Computed values

compound & space group & system & measured & functional & atomic volume [Å3/atom] \\
\hline
CoPtPdNi & Cmmm, no. 65 & - & - & EAM (force field) & 12.9 \\
rhombohedral Ba2BiTaO6 & - & -3% (0001) biaxial strain & - & vdW-DF2 & 16.7 \\
TaWMo2N4 & P3m1, no. 156 & +1% [0001] uniaxial strain & - & PET-OMat-S (machine-learned potential) & 10.4 \\
CsKMnH6 & F-43m & - & - & PET-OMat-S+D3(BJ) (machine-learned potential) & 17.5 \\
Rb2Li2TeSe3 & P3m1, no. 156 & pressurized to 0.5 GPa & - & GGA-PBE & 31.8 \\
ZrFe6Ge6 & P6/mmm & no spin & ZrFe6Ge6 (P6/mmm): volume 13.59 Å³/atom (diffraction) & r²SCAN & 13.1 \\
GeSi2C2Sn & Cm & - & - & optB88-vdW & 15.7 \\
Hf2CN & R-3m, no. 166 & +1% (11-20) biaxial strain & - & PET-MAD-S 1.6 (machine-learned potential) & 12.3 \\
Li5MoNAs2 & P4/mmm, no. 123 & - & - & MACE-MPA-0 (machine-learned potential) & 13.9 \\
Sr2CoMnO5 & P4/mmm, no. 123 & +2.4% [001] uniaxial strain & - & GGA-PBE & 12.8 \\
Co2SiGe & P4/mmm, no. 123 & +1% [110] uniaxial strain & - & DFT-LDA & 10.9 \\
MoSiC2 & R3m, no. 160 & +2.4% (10-10) biaxial strain & - & GGA-PBE & 12.1 \\
ScNbSi4 & F222, no. 22 & - & - & GGA-PBEsol & 15.0 \\
Ba2BiSbO6 & R-3, no. 148 & +1.6% (10-10) biaxial strain & unstrained Ba2BiSbO6 (R-3): volume 15.66 Å³/atom (diffraction) & WC & 16.1 \\
PbCdSe2 & R-3m, no. 166 & pressurized to 1 GPa & - & r²SCAN & 25.7 \\
TaNbTe8 & P422 & - & - & GGA-PBE & 30.5 \\